Formula	Space group	Case	experimental value	Theory	Remark	Result
Cu2MgTe3	P3m1	-	-	PBEsol	-	density 5.481 g/cm³; mean distance to the nearest neighbour 2.574 Å; lattice constant a 4.222 Å; lattice constant c 20.96 Å; mean distance from the Cu site to its 4 nearest neighbours 2.538 Å
Ru2WZr3Si3	Amm2	+1.5% biaxial strain in the (100) plane	-	PBEsol	-	density of states within about 0.2 eV of the Fermi level 0.353 states/eV per atom; energy relative to the unstrained cell 6.336 meV/atom; mean in-plane stress, positive in tension 4.408 GPa
Li2F	P-3m1	-0.8% uniaxial strain along [11-20]	-	PET-OMAD-S (machine-learned potential)	-	volume 11.5 Å³ per atom
AlSbO4 (aluminium antimonate)	P3121	+3% biaxial strain in the (0001) plane	-	PBE+D3	-	energy relative to the unstrained cell 4.005 meV/atom; mean in-plane stress, positive in tension 1.388 GPa
ordered Mg7Al0.5Ga0.5	P-6m2	-	-	PET-MAD-S 1.6 (machine-learned potential)	-	formation energy 0.00 eV per atom
cubic calcium titanium trioxide	-	-	CaTiO3 (Pnma): volume 11.18 Å³/atom (diffraction)	PBE	-	volume 11.7 Å³ per atom
Sr2ZrTiO6	Pmm2	-	-	PBE	-	density 5.080 g/cm³; mean distance to the nearest neighbour 2.135 Å; lattice constant a 4.077 Å; lattice constant b 5.728 Å; lattice constant c 5.743 Å; mean distance from the Sr site to its first shell of neighbours 2.775 Å
AgNO3 (lunar caustic)	R-3c	-	-	PBE+D3(BJ)	-	calculated smallest direct gap 1.632 eV
AlFeBi2O6	Amm2	-	-	PBEsol	not the ground state	largest spin moment on one atom 3.121 μB
WVO5	Cc	-	-	SevenNet-l3i5 (machine-learned potential)	-	volume 11.7 Å³ per atom
4H-carborundum	-	-1% biaxial strain in the (11-20) plane	unstrained SiC (51-layer polytype, R3m): volume 10.34 Å³/atom (diffraction)	PBEsol	-	volume 10.2 Å³ per atom
Lu2YLaO6	Pm	-1% uniaxial strain along [100]	-	revTPSS	-	volume 13.2 Å³ per atom
zinc-blende BP	F-43m	-	volume 11.68 Å³/atom (diffraction)	rev-vdW-DF2	-	volume 11.7 Å³ per atom
PdCo2Si6	P-3m1	on the lattice of Co2NiSi6	-	PBE	-	calculated band gap 0.00 eV
MgSn5O6	Cm	at 6 GPa	-	HSE06@PBE	-	calculated smallest direct gap 1.183 eV
spinel cadmium thiochromite	-	+0.75% biaxial strain in the (001) plane	unstrained CdCr2S4 (normal cubic spinel, Fd-3m): ordered moment 3 μB (single crystal, for Cr, 2 K, SQUID magnetometry)	PBE	-	largest spin moment on one atom 2.724 μB; energy relative to the unstrained cell 0.660 meV/atom; mean in-plane stress, positive in tension 0.718 GPa
ZnMn4O8	C2/m	-	-	CHGNet 0.3.0 (machine-learned potential)	-	volume 11.9 Å³ per atom
Ni3Co3Pt2	P4mm	on the lattice of Fe2Co3Ni3	-	LAK	-	density of states within about 0.2 eV of the Fermi level 0.745 states/eV per atom; spin polarisation near the Fermi level -66.95 %; largest spin moment on one atom 2.010 μB
Hg2AgAu	Fm-3m	on the lattice of AuAgGa2	-	PBE	-	mean distance to the nearest neighbour 2.866 Å; mean distance from the Hg site to its 8 nearest neighbours 2.866 Å
CdGa2Se4	I-4	on the lattice of CdGa2S4	-	PBEsol	-	mean distance to the nearest neighbour 2.397 Å; mean distance from the Se site to its 3 nearest neighbours 2.438 Å
Li7AgO4	R-3m	-	-	PBE+D3(BJ)	-	mean electron effective mass 0.83 electron masses
ordered Sn0.5Ge0.5Te	Cm	-	-	PBEsol	-	formation energy -0.19 eV per atom
ScInN2	C2/m	-	-	PET-OMAD-S (machine-learned potential)	-	shear modulus (Hill average) 110.1 GPa; Young's modulus (Hill average) 274.6 GPa; Poisson's ratio (Hill average) 0.247; longitudinal speed of sound in a polycrystal 7.067 km/s; transverse speed of sound in a polycrystal 4.098 km/s; elastic Debye temperature 593.2 K
Al2FeLa3O9	Cmmm	-	-	LDA	doubtful: it includes the strain energy of another functional's geometry	formation energy -3.39 eV per atom